First-principles data

Within r2SCAN+U, MgV2O4 in P-1 is found to have a V/N of 10.5 Å³ per atom. In the lab, MgV2O4 (Fd-3m) shows a volume of 10.66 Å³/atom (diffraction).
Within r2SCAN+rVV10, Rb3PaPo4 in Cmmm is found to have a V/N of 44.5 Å³ per atom.
C4H6FeO6 in P212121 was studied in r2SCAN+U+rVV10, where its V/N equals 9.1 Å³ per atom. Experiment gives it a volume of 9.27 Å³/atom (173 K, diffraction).
C22H15Cl2O6P in P1 was studied in r2SCAN+rVV10, where its V/N equals 11.1 Å³ per atom. Measurements on it find a volume of 11.67 Å³/atom (293 K, diffraction).